{"formula": "K2NiF4-type Ba2RuO4", "sg": "I4/mmm", "case": "+2% uniaxial strain along [100]", "expt.": "Ba2RuO4 (K2NiF4 type, I4/mmm): a = 3.99, c = 13.43 Å (powder, synthesised at 65 kbar and 1200 C, x-ray diffraction)", "xc": "DFT (PBEsol)", "c [angstrom]": 13.34, "mass per unit volume [g/cm^3]": 6.993, "mean NN distance [angstrom]": 2.194, "smallest first-neighbour distance of barium [angstrom]": 2.670, "longest center-to-vertex distance in the Ba coordination polyhedron [angstrom]": 2.801, "⟨ε_⊥⟩ [%]": -0.735}
{"formula": "lead tetrafluoride", "sg": "I4/mmm", "expt.": "a = 4.247, c = 8.028 Å", "xc": "PBE+D3(BJ)", "remark": "doubtful", "c [angstrom]": 8.119}
{"formula": "ThCr2Si2-type LaCo2P2", "expt.": "c = 11.04 Å (ThCr2Si2-type, uncollapsed tetragonal, single crystal, X-ray diffraction)", "xc": "DFT (PBE)", "remark": "doubtful", "c [angstrom]": 11.18}
{"formula": "aluminum phosphate", "sg": "I-4", "case": "+2.4% axial strain in the [110] direction", "expt.": "unstrained AlPO4 (phase not stated): density = 2566 kg/m³ (298 K)", "xc": "DFT (PBEsol)", "c [angstrom]": 7.379, "mass per unit volume [g/cm^3]": 2.093, "mean NN distance [angstrom]": 1.567, "smallest first-neighbour distance of oxygen [angstrom]": 1.532, "longest center-to-vertex distance in the O coordination polyhedron [angstrom]": 1.533, "⟨ε_⊥⟩ [%]": -0.062}
{"formula": "SnSi7", "sg": "R3", "case": "-3% biaxial strain in the (11-20) plane", "xc": "DFT (PBEsol)", "c [angstrom]": 5.528, "mass per unit volume [g/cm^3]": 3.562, "mean NN distance [angstrom]": 2.357, "smallest first-neighbour distance of silicon [angstrom]": 2.306, "longest center-to-vertex distance in the Si coordination polyhedron [angstrom]": 2.573, "lattice strain perpendicular to the (11-20) planes [%]": 1.767}
{"formula": "AlBAs2", "sg": "P-3m1", "xc": "PBE+D3(BJ)", "remark": "doubtful", "c [angstrom]": 13.87}
{"formula": "Hf4SSe7", "sg": "P3m1", "case": "+1% biaxial strain in the (0001) plane", "xc": "rev-vdW-DF2", "remark": "doubtful", "c [angstrom]": 24.55}
{"formula": "YCo5", "sg": "P6/mmm", "case": "(10-10) in-plane biaxial strain of -1.5%", "expt.": "unstrained YCo5 (CaCu5 type, P6/mmm): density = 7.618 g/cm³ (X-ray density); unstrained YCo5 (P6/mmm): a = 4.945, c = 3.958 Å (degassed, hydrogen removed)", "xc": "DFT (PBE)", "c [angstrom]": 3.886, "mass per unit volume [g/cm^3]": 7.831, "mean NN distance [angstrom]": 2.472, "smallest first-neighbour distance of yttrium [angstrom]": 2.829, "longest center-to-vertex distance in the Y coordination polyhedron [angstrom]": 3.149, "lattice strain perpendicular to the (10-10) planes [%]": 1.690}
{"formula": "CuIn2Te4", "sg": "I-4", "case": "(100) in-plane biaxial strain of -1%", "xc": "DFT (PBEsol)", "c [angstrom]": 11.90, "mass per unit volume [g/cm^3]": 6.251, "mean NN distance [angstrom]": 2.613, "smallest first-neighbour distance of indium [angstrom]": 2.792, "longest center-to-vertex distance in the In coordination polyhedron [angstrom]": 2.807, "lattice strain perpendicular to the (100) planes [%]": 1.219}
{"formula": "Li6CuAl", "sg": "P-6m2", "xc": "r2SCAN meta-GGA", "c [angstrom]": 4.679, "mass per unit volume [g/cm^3]": 1.693}
{"formula": "LiMg6MnO8", "sg": "P4/mmm", "case": "-1% biaxial strain in the (100) plane", "xc": "DFT (PBEsol)", "c [angstrom]": 8.315, "mass per unit volume [g/cm^3]": 3.818, "mean NN distance [angstrom]": 2.006, "smallest first-neighbour distance of lithium [angstrom]": 2.077, "longest center-to-vertex distance in the Li coordination polyhedron [angstrom]": 2.257, "lattice strain perpendicular to the (100) planes [%]": 0.714}
{"formula": "ordered ZnS0.6Te0.4", "sg": "R3m", "case": "-2% axial strain in the [11-20] direction", "xc": "DFT (PBEsol)", "c [angstrom]": 49.14, "mass per unit volume [g/cm^3]": 5.050, "mean NN distance [angstrom]": 2.389, "smallest first-neighbour distance of zinc [angstrom]": 2.297, "longest center-to-vertex distance in the Zn coordination polyhedron [angstrom]": 2.622, "⟨ε_⊥⟩ [%]": 0.563}
{"formula": "chromium(III) chloride", "sg": "P3212", "expt.": "a = 6, c = 17.3 Å (hexagonal CrCl3 type); CrCl3 (hexagonal): density = 2.87 g/cm³ (298 K)", "xc": "rVV10", "remark": "doubtful: the cell's symmetry or starting geometry may have kept it from a lower structure", "c [angstrom]": 18.49, "mass per unit volume [g/cm^3]": 2.732}
{"formula": "ordered Ba0.5Sr0.5TiO3", "sg": "P4/mmm", "case": "(100) in-plane biaxial strain of +1.5%", "xc": "DFT (PBEsol)", "c [angstrom]": 7.987, "mass per unit volume [g/cm^3]": 5.561, "mean NN distance [angstrom]": 2.132, "smallest first-neighbour distance of oxygen [angstrom]": 1.950, "longest center-to-vertex distance in the O coordination polyhedron [angstrom]": 2.039, "lattice strain perpendicular to the (100) planes [%]": -0.949}
{"formula": "La2FeAlO6", "sg": "R-3", "case": "+2.4% uniaxial strain along [1-100]", "xc": "DFT (PBEsol)", "remark": "doubtful: the cells may be in different spin or electronic states, so their differences needn't come from the stated change", "c [angstrom]": 13.19, "mass per unit volume [g/cm^3]": 6.586, "mean NN distance [angstrom]": 2.016, "smallest first-neighbour distance of oxygen [angstrom]": 1.895, "longest center-to-vertex distance in the O coordination polyhedron [angstrom]": 2.039, "⟨ε_⊥⟩ [%]": 1.040}
{"formula": "Pd3Au3Sn2", "sg": "Amm2", "xc": "DFT (PBEsol)", "remark": "doubtful", "c [angstrom]": 9.827}
{"formula": "indium fluoride", "sg": "R-3c", "case": "at a pressure of 10 GPa", "expt.": "InF3 (R-3c) at ambient pressure: a = 5.41, c = 14.377 Å (diffraction)", "xc": "r2SCAN meta-GGA", "remark": "doubtful", "c [angstrom]": 14.54}
{"formula": "RuCo2NiSi8", "sg": "R3m", "case": "(10-10) in-plane biaxial strain of +1%", "xc": "DFT (PBE)", "c [angstrom]": 39.05, "mass per unit volume [g/cm^3]": 5.104, "mean NN distance [angstrom]": 2.322, "smallest first-neighbour distance of silicon [angstrom]": 2.267, "longest center-to-vertex distance in the Si coordination polyhedron [angstrom]": 2.791, "lattice strain perpendicular to the (10-10) planes [%]": -1.034}
{"formula": "Ni2AlSb", "sg": "P4mm", "case": "-3% biaxial strain in the (100) plane", "xc": "DFT (PBE)", "c [angstrom]": 4.963, "mass per unit volume [g/cm^3]": 7.470, "mean NN distance [angstrom]": 2.409, "smallest first-neighbour distance of aluminum [angstrom]": 2.359, "longest center-to-vertex distance in the Al coordination polyhedron [angstrom]": 2.966, "lattice strain perpendicular to the (100) planes [%]": 4.725}
{"formula": "NaNbS2", "sg": "P63/mmc", "case": "(10-10) in-plane biaxial strain of -2.4%", "expt.": "unstrained NaNbS2 (P63/mmc): a = 3.366, c = 14.52 Å (diffraction)", "xc": "DFT (PBE)", "c [angstrom]": 13.92, "mass per unit volume [g/cm^3]": 4.287, "mean NN distance [angstrom]": 2.556, "smallest first-neighbour distance of niobium [angstrom]": 2.489, "longest center-to-vertex distance in the Nb coordination polyhedron [angstrom]": 2.517, "lattice strain perpendicular to the (10-10) planes [%]": 1.380}
{"formula": "Hg6SeS2Te3", "sg": "P31m", "case": "-1.5% biaxial strain in the (10-10) plane", "xc": "DFT (PBEsol)", "c [angstrom]": 7.129, "mass per unit volume [g/cm^3]": 7.965, "mean NN distance [angstrom]": 2.621, "smallest first-neighbour distance of tellurium [angstrom]": 2.752, "longest center-to-vertex distance in the Te coordination polyhedron [angstrom]": 2.805, "lattice strain perpendicular to the (10-10) planes [%]": 1.851}
{"formula": "ordered Cs0.25K0.75Cl", "sg": "R-3m", "case": "-2.4% axial strain in the [11-20] direction", "xc": "DFT (PBE)", "c [angstrom]": 46.02, "mass per unit volume [g/cm^3]": 2.336, "mean NN distance [angstrom]": 3.230, "smallest first-neighbour distance of chlorine [angstrom]": 3.198, "longest center-to-vertex distance in the Cl coordination polyhedron [angstrom]": 3.460, "⟨ε_⊥⟩ [%]": 0.729}
{"formula": "RuNiGe4", "sg": "R-3m", "case": "+2% biaxial strain in the (10-10) plane", "xc": "r2SCAN meta-GGA", "c [angstrom]": 20.60, "mass per unit volume [g/cm^3]": 7.669, "mean NN distance [angstrom]": 2.475, "smallest first-neighbour distance of nickel [angstrom]": 2.460, "longest center-to-vertex distance in the Ni coordination polyhedron [angstrom]": 2.506, "lattice strain perpendicular to the (10-10) planes [%]": -2.629}
{"formula": "LiNbO3-type ZnGeO3", "sg": "R3c", "case": "-1% biaxial strain in the (10-10) plane", "xc": "DFT (PBE)", "c [angstrom]": 13.14, "mass per unit volume [g/cm^3]": 6.296, "mean NN distance [angstrom]": 1.914, "smallest first-neighbour distance of oxygen [angstrom]": 1.888, "longest center-to-vertex distance in the O coordination polyhedron [angstrom]": 2.004, "lattice strain perpendicular to the (10-10) planes [%]": 0.738}
{"formula": "Mg2Zn3S5", "sg": "R3m", "case": "+1.5% biaxial strain in the (0001) plane", "xc": "DFT (PBEsol)", "c [angstrom]": 47.08, "mass per unit volume [g/cm^3]": 3.220, "mean NN distance [angstrom]": 2.359, "smallest first-neighbour distance of magnesium [angstrom]": 2.413, "longest center-to-vertex distance in the Mg coordination polyhedron [angstrom]": 2.452, "lattice strain perpendicular to the (0001) planes [%]": -1.064}
{"formula": "PtNi3AuZn3", "sg": "P-4m2", "case": "(100) in-plane biaxial strain of +1.6%", "xc": "DFT (PBE)", "c [angstrom]": 7.672, "mass per unit volume [g/cm^3]": 11.72, "mean NN distance [angstrom]": 2.646, "smallest first-neighbour distance of platinum [angstrom]": 2.657, "longest center-to-vertex distance in the Pt coordination polyhedron [angstrom]": 2.735, "lattice strain perpendicular to the (100) planes [%]": -2.164}
{"formula": "InGa5N6", "sg": "P31m", "case": "(10-10) in-plane biaxial strain of -1%", "xc": "DFT (PBEsol)", "c [angstrom]": 5.212, "mass per unit volume [g/cm^3]": 6.411, "mean NN distance [angstrom]": 1.948, "smallest first-neighbour distance of gallium [angstrom]": 1.917, "longest center-to-vertex distance in the Ga coordination polyhedron [angstrom]": 1.970, "lattice strain perpendicular to the (10-10) planes [%]": 0.718}